DFT-PBEsol gives the (110) surface of Mn3Si (space group Fm-3m) (7.9 Å film) (remark: doubtful) a net spin moment of 0.85 μB per atom. DFT-HSE06 predicts that the NiAs-type chromium monotelluride (11-20) surface (6.1 Å thick) has a net spin moment of 2.00 μB per atom. PBE+D3(BJ) predicts that a sheet of Mn4Se3Te (space group Amm2) (2 layers) has a net spin moment of 0.71 μB per atom. DFT-PBEsol predicts that Fe5CoNi2 intermetallic (space group Cmm2) has a net spin moment of 1.83 μB per atom. DFT-PBE gives PdNi5 intermetallic (space group C2/m) a net spin moment of 0.60 μB per atom. DFT (LDA) predicts that CoNiAl2 (space group P4/mmm) has a net spin moment of 0.12 μB per atom. mBJ gives spinel cadmium chromium selenide a net spin moment of 0.86 μB per atom. In the lab, it shows a saturation moment per atom of 0.8571 μB (powder, SQUID magnetometry at low temperature). RPBE predicts that MoRu intermetallic (space group Pm-3m) has a net spin moment of 0.37 μB per atom. DFT-PBE gives the (111) surface of L12 Fe3Pt (space group Pm-3m) (6.4 Å film) a net spin moment of 2.21 μB per atom. revPBE predicts that the (010) surface of HfVO4 (space group Cmmm) (10.0 Å film) (remark: doubtful) has a net spin moment of 0.17 μB per atom. DFT-r2SCAN gives a (110)-oriented surface of trichromium silicide (Cr3Si) (space group Fm-3m) (4.0 Å thick) (remark: doubtful) a net spin moment of 0.65 μB per atom. DFT-PBEsol predicts that Mg3CdMnZnO6 (space group Cm) has a net spin moment of 0.41 μB per atom. PW91 predicts that CoAuCuIn (space group F-43m) (remark: doubtful) has a net spin moment of 0.14 μB per atom. DFT-PBEsol predicts that the (11-20) surface of delafossite PdCoO2 (space group R-3m) (5.6 Å film) has a net spin moment of 0.22 μB per atom. DFT-r2SCAN gives the L10 MnGa (110) surface (3.8 Å thick) a net spin moment of 1.91 μB per atom. DFT-PBEsol gives NbMoCo4 intermetallic (space group F-43m) (remark: doubtful: differences from other cells or methods may come from unequal k-meshes, smearings or other settings) a net spin moment of 0.31 μB per atom. DFT-PBEsol gives the (001) surface of MnAu2 (space group I4/mmm) (17.2 Å film) a net spin moment of 1.37 μB per atom. DFT-PBE predicts that a slab cut parallel to the (110) plane of CoFe intermetallic (thickness ≈ 8 Å) has a net spin moment of 2.26 μB per atom. DFT-r2SCAN predicts that a (100)-oriented surface of zirconium titanium cobalt silicide ZrTiCoSi2 (space group I-4m2) (5.7 Å thick) has a net spin moment of 0.41 μB per atom. DFT-PBEsol gives a (001) film of PdAu (about 12 Å thick ({111} on the underlying cubic axes), with Ni for the outermost Pd) a net spin moment of 0.15 μB per atom. PBEsol+U predicts that the manganese cadmium vanadium oxide MnCdV2O7 (space group C2) (remark: not the ground state) has a net spin moment of 0.45 μB per atom. PBEsol+U gives the tetragonal rutile vanadium dioxide (100) surface (11.5 Å thick) a net spin moment of 0.33 μB per atom. DFT (LDA) predicts that the manganese zinc fluoride Mn3ZnF8 (space group P2/m) has a net spin moment of 1.25 μB per atom. DFT-PBEsol gives Co3Ag3Cu3In2Pd (space group P3m1) a net spin moment of 0.38 μB per atom.